First-principles data

PBEsol gives PdPt2Ni12 (C2/m) (remark: doubtful: it includes the strain energy of another functional's geometry) a mixing enthalpy with respect to R-3m PdNi4 and R-3m PtNi4 of -2.475 meV/atom.
PBEsol gives the palladium platinum selenide PdPtSe4 (No. 14) a mean atomic volume of 19 Å3/atom.
MS2 gives the indium gallium aluminum phosphide InGa2Al3P6 (No. 8) a theoretical band-gap energy of 1.9 eV.
PBEsol gives the (010) surface plane of Na-La-Ag-Zn compound NaLaAg2Zn2 (No. 8) (4.7 Å thick film) a theoretical band-gap energy of 0.0 eV.
PBE+D3 predicts that a (0001) thin film of Ge3N4 (thickness ≈ 8 Å, As substituted for the outermost N) has a theoretical band-gap energy of 0.9 eV.
PET-OMat-S+D3(BJ) (machine-learned potential) gives CsKAg2TiTe4 (No. 28) a transverse sound velocity v_t of the polycrystalline aggregate of 1.381 km/s and a Debye temperature from elastic constants of 143.3 K.
PBE predicts that the Fe-Co-Pt-Ni compound Fe2CoPt2Ni3 (No. 12) has an average distance from Ni to its 12 nearest neighbors of 2.609 Å.
PBE gives the iron cobalt silicide FeCoSi4 (No. 166) a lattice parameter along the a axis of 3.802 Å, a c-axis length of 18.59 Å, a crystallographic density D_x of 4.861 g/cc, a ⟨d_NN⟩ of 2.326 Å and a minimum nearest-neighbour distance of 2.326 Å.
PBE gives fcc Ni a lattice parameter along the a axis of 3.517 Å, a crystallographic density D_x of 8.959 g/cc, a ⟨d_NN⟩ of 2.487 Å and an average distance from Ni to its 12 nearest neighbors of 2.487 Å. When it is measured, a = 3.52 Å (cubic, 300 K) and the density is 8.91 g/cm³ (fcc, 298 K).
PBE gives the titanium niobium oxide TiNbO4 (No. 113) a mean atomic volume of 11 Å3/atom.
PBEsol predicts that Al on the Si site (Al_Si) (site 3 of 3) in TaSiC2 (No. 156) (1 out of 9) has an average DOS within approximately ±0.4 eV of the Fermi level of 0.274 states/eV per atom.
TPSS gives an atomically thin sheet of GaSBr an E_vac − E_CBM of 4.8 eV.
PET-OMat-S (machine-learned potential) predicts that the Ge7C(11-20) surface (No. 156) (5.7 Å thick film) has an E_surf of 0.5 J/m².
revPBE gives the (100) surface of HfTiSi2 (Pmn21) (7.4 Å film) a work function Φ of 3.4 eV.
GFN1-xTB (tight binding) predicts that diamond cubic Si (Fd-3m) has a mean atomic volume of 22 Å3/atom. When it is measured, the volume is 20.02 Å³/atom (300 K, diffraction).
r2SCAN predicts that the D023 TiAl3(100) surface (9.7 Å thick film) has an E_surf of 1.8 J/m².
PBEsol gives the (11-20) surface of hcp Hf (P63/mmc) (9.6 Å film) (remark: doubtful) an average DOS within approximately ±0.2 eV of the Fermi level of 0.799 states/eV per atom.
r²SCAN+rVV10 gives an atomically thin sheet of bismuth telluride Bi2Te3 (No. 166) (2-layer) a conduction-band effective mass of 0.10 m_e.
LDA gives the (11-20) surface plane of chromium platinum telluride CrPtTe2 (No. 164) (8.3 Å thick film) (remark: doubtful: it includes the strain energy of another functional's geometry) an E_surf of 0.6 J/m².
rev-vdW-DF2 predicts that the zirconium bromide ZrBr4 (No. 13) (remark: doubtful) has a conduction-band effective mass of 2.98 m_e.
LDA predicts that the (110) surface of rock-salt ZrC (Fm-3m) (8.3 Å film) has a work function Φ of 3.8 eV. When ZrC (Fm-3m) is measured, the work function is 3.8 eV.
PBE gives Sr substituting for Gd in GdCl3 (P63/m) (16.7% Sr) a lattice parameter along the a axis of 7.714 Å, a c-axis length of 4.063 Å, an average of the 9 shortest interatomic distances from the doping site of 3.026 Å and a relative change in mean atomic volume of 4.227 %.
PBEsol gives the In2NP(110) surface (No. 26) (10.0 Å thick film) an ionization potential (IP) of 5.3 eV.
PET-OMAD-S (machine-learned potential) predicts that the hafnium tungsten nitride HfWN2 (No. 187) has a wavenumber of the lowest-lying optical phonon at the Brillouin zone centre (negative if imaginary) of 122.7 cm^-1.